| Crystal | Symmetry | Case | measured | Theory | Remark | Result |
|---|---|---|---|---|---|---|
| Mo3Re2Si3 | I4/m, #87 | - | - | r²SCAN | - | volume 13.9 Å³ per atom |
| K2Na2InAl3Bi4Sb12 | Pm | temperature: 300 | - | r2SCAN+rVV10 | - | lattice thermal conductivity in its best direction at 300 K by the Boltzmann equation in r2SCAN 1.71 W/(m K); mean lattice thermal conductivity with one isotope of each element at 300 K by the Boltzmann equation in r2SCAN 0.87 W/(m K); share of the heat-carrying phonons' scattering that is by four-phonon collisions at 300 K by the Boltzmann equation in r2SCAN 14.5 %; free path beyond which half of the heat is carried at 300 K by the Boltzmann equation in r2SCAN 15.5 nm; lattice thermal conductivity along a at 300 K by the Boltzmann equation in r2SCAN 0.44 W/(m K); lattice thermal conductivity along b at 300 K by the Boltzmann equation in r2SCAN 1.71 W/(m K) |
| TiMo2C3 | R-3m, #166 | - | - | r²SCAN | - | density 7.55 g/cm³; energy above competing phases 57 meV/atom; cohesive energy 6.89 eV/atom; states at Fermi level 0.33 per eV per atom |
| Cs3PtGa2Sb3 | P-62m | - | - | r²SCAN | - | field gradient Vzz at Ga 10.14 10²¹ V/m²; asymmetry η of the gradient at Ga 0.00; quadrupole resonance frequency of ⁶⁹Ga 20.97 MHz; quadrupole coupling of ⁶⁹Ga 41.94 MHz |
| hafnium oxysulfide | P213, #198 | - | - | r²SCAN | - | magnetic moment 0.00 μB per atom |
| Na2AuSb | Cmcm, #63 | temperature: 600, carriers: electrons, doping: 19 | - | AMSET, without screening, in r2SCAN with spin-orbit coupling | - | mobility of electrons at 600 K by AMSET 82 cm²/(V s); Seebeck coefficient with 10¹⁹ electrons per cm³ at 600 K by AMSET -290 μV/K; peak power factor with electrons at 600 K by AMSET 19.0 μW/(cm K²) |
| YSc4N4 | I4/m, #87 | - | - | GGA-PBEsol | - | shear modulus 118 GPa; Young's modulus 285 GPa |
| Pd2Al2O7 | C2/m, #12 | - | - | r²SCAN | - | shear modulus 49 GPa; Young's modulus 124 GPa |
| LiTaNb2HO3 | P4/mmm | - | - | HSE06, intrinsic part, bands filled at 300 K | without its moments | spin Hall conductivity in HSE06 -757 ħ/e S/cm; spin Hall conductivity in HSE06 with the spin along its own flow 182 ħ/e S/cm |
| RbHf6(CN2)2F21 | Cm, #8 | - | - | r2SCANh, of the electrons alone, at long wavelengths | - | birefringence 0.282; refractive index 1.556 |
| Fe4AlSi3 | P4/mmm | spin-orbit: if heavy | - | phonons alone in r2SCAN, at 300 K | - | phonon-limited resistivity at 300 K 5.65 μΩ cm; mean free path of electrons at 300 K in r2SCAN, with any correction for spin-orbit coupling 31.9 nm |
| Ti6Sn7O26 | P-421m, #113 | - | - | r²SCAN | - | volume 11.3 Å³ per atom |
| Nb2Mo2O11 | P-1, #2 | - | - | r2SCAN+U | - | volume 14.1 Å³ per atom |
| Na2ZnSnS4 | I-42m | - | - | r²SCAN | - | formation energy -0.95 eV per atom |
| Zn2AsI | I-42d, #122 | - | - | Boltzmann equation in r2SCAN+rVV10 | - | share of the lattice thermal conductivity that is tunnelling between modes in r2SCAN with dispersion forces at 300 K 13 %; ratio of the best direction's lattice thermal conductivity to the worst's at 300 K by the Boltzmann equation in r2SCAN 1.19; lattice thermal conductivity in its worst direction at 300 K by the Boltzmann equation in r2SCAN 1.17 W/(m K); mean width of the phonons, as a share of their frequency, in r2SCAN with dispersion forces at 300 K 4.5 %; mean lattice thermal conductivity at 300 K by the Boltzmann equation in r2SCAN 1.24 W/(m K) |
| Ta2VIr3Ge3 | Imm2, #44 | - | - | r²SCAN | - | shear modulus 82 GPa; Young's modulus 217 GPa |
| Ca2InGa2GeSi2O12F | P21/m, #11 | - | - | r²SCAN | - | shear modulus 53 GPa; Young's modulus 137 GPa |
| Na2TlW2Mo2O12 | Pmma | - | - | r²SCAN | - | shear modulus 109 GPa; Young's modulus 281 GPa |
| BaZn2Sb2 | Pnma | (100) surface | - | r2SCAN+rVV10 | - | surface energy 0.73 J/m² |
| Mg3Zn3Mn2Mo7ON14 | P3m1, #156 | temperature: 300 | - | Boltzmann equation in r2SCAN | - | mean width of the phonons, as a share of their frequency, at 300 K by the Boltzmann equation in r2SCAN 0.95 %; share of the lattice thermal conductivity that is tunnelling between modes at 300 K by the Boltzmann equation in r2SCAN 2.02 % |
| CaIrO3-type ferric oxide | - | wavelength: 193 | Fe2O3 (R-3c): electronic permittivity = 7 (single crystal, in the basal plane, infrared reflectivity) | HSE06 with independent particles | - | absorption coefficient at 193 nm on HSE06's bands 98.38 per μm; electronic permittivity by independent particles on HSE06's bands 5.88 |
| MoB2O6 | C2, #5 | - | - | HSE | - | static dielectric constant 3.8 |
| CaO2 | I4/mmm | - | formation enthalpy = -157.5 kcal/mol | r2SCANh | - | formation energy -2.07 eV per atom |
| Fe3Te | Pmmn, #59 | double counting: fixed, bands: r2scan, kelvin: 600, wavelength: 5000 | - | r2SCAN+DMFT at 600 K with no U on the anions and a fixed double counting | - | paramagnet's gap in DMFT's optics 0.0 eV; reflectance at 5000 nm by DMFT 79 %; absorption coefficient at 5000 nm by DMFT 22.8 per μm; weight of the conductivity under 0.5 eV by DMFT, as a share of the bands' 73 %; solar absorptance of a flat surface by DMFT 42 %; daylight transmittance of a metal's 10 nm film by DMFT 25 % |